BaCeAc3O7 (R3m)
functional: DFT (r2SCAN)
D_calc: 8.08 g/cm3
decomposition energy ΔEd (compound minus competing phases): 29 meV per atom
cohesive energy Ec: 6.49 eV per atom

LiPrPtSn (Cmc2_1)
functional: hybrid DFT (HSE06)
remark: 4f levels left out
calculated VBM–CBM gap: 0.00 eV

pyrochlore Bi2Pt2O7
functional: r2SCAN+rVV10
D_calc: 10.89 g/cm3
decomposition energy ΔEd (compound minus competing phases): 19 meV per atom
cohesive energy Ec: 4.42 eV per atom

Mg2NbN3 (C2/c)
functional: DFT (r2SCAN)
atomic volume: 10.3 Å3/atom

AgSnSe2 (R-3m)
functional: DFT (r2SCAN)
atomic volume: 23.1 Å3/atom

Rb2ZrF6 (P-3m1)
functional: r2SCAN0
atomic volume: 17.1 Å3/atom
experimental value: volume = 17.60 Å³/atom (diffraction)

NbFeBe4 (Cmmm), no spin
functional: DFT (r2SCAN)
formation energy per atom: -0.08 eV per atom

V4Mn3Cu (Im-3m)
functional: DFT (r2SCAN)
magnetic moment: 0.13 μB/atom

Ni2MnIrO6 (R3)
functional: DFT (r2SCAN)
D_calc: 7.83 g/cm3
decomposition energy ΔEd (compound minus competing phases): 76 meV per atom
cohesive energy Ec: 4.99 eV per atom
N(EF): 0.30 per eV per atom

Cs2CoO3 (I2_12_12_1)
functional: r2SCAN+U
D_calc: 3.95 g/cm3

CaNpF6 (Pmn2_1)
functional: DFT (r2SCAN)
D_calc: 6.37 g/cm3
decomposition energy ΔEd (compound minus competing phases): -101 meV per atom
cohesive energy Ec: 5.59 eV per atom

Fe4BeP (P-3m1)
functional: DFT (r2SCAN)
site magnetic moment (max.): 2.74 μB
magnetization: 1.77 T
magnitude of the spin polarisation of the Fermi-level density of states: 25 %
E(lowest non-FM order) − E(FM): 54 meV per magnetic atom

KCdAs (P4/nmm)
functional: r2SCAN+rVV10
D_calc: 4.65 g/cm3
decomposition energy ΔEd (compound minus competing phases): -116 meV per atom
cohesive energy Ec: 2.33 eV per atom

In2ZrF6 (C2/c)
functional: DFT (PBE)
formation energy per atom: -2.85 eV per atom

V3PN (Cmcm)
functional: DFT (PBE)
bulk modulus B0: 231 GPa

TlCuMnSe2 (I-4m2)
functional: DFT (r2SCAN)
magnetic moment: 0.00 μB/atom

Cu3Zn(OH)6Cl2 (R-3m)
functional: r2SCAN+rVV10
remark: the magnetic order is undecided
magnetic moment: 0.00 μB/atom

NaTbHf2O6 (Imm2)
functional: DFT (r2SCAN)
atomic volume: 12.8 Å3/atom

CeRu3Si2 (P6/mmm), no spin
functional: DFT (r2SCAN)
atomic volume: 16.1 Å3/atom

Ce6Ni6P17 (I-43m)
functional: DFT (r2SCAN)
remark: the magnetic order is undecided
magnetic moment: 0.06 μB/atom

Nd2Ru3Si3 (P4/nmm)
functional: DFT (r2SCAN)
D_calc: 7.59 g/cm3
decomposition energy ΔEd (compound minus competing phases): 1 meV per atom
N(EF): 0.56 per eV per atom

Ca2PtRhO6 (P21/m)
functional: DFT (r2SCAN)
remark: the magnetic order is undecided
site magnetic moment (max.): 0.45 μB
magnetization: 0.10 T
magnitude of the spin polarisation of the Fermi-level density of states: 96 %
E(lowest non-FM order) − E(FM): 0.0 meV per magnetic atom

RhVO4 (P2/c)
functional: DFT (r2SCAN)
atomic volume: 9.9 Å3/atom

Tl2SeO3 (Cmc2_1)
functional: hybrid DFT (HSE06)
calculated VBM–CBM gap: 3.24 eV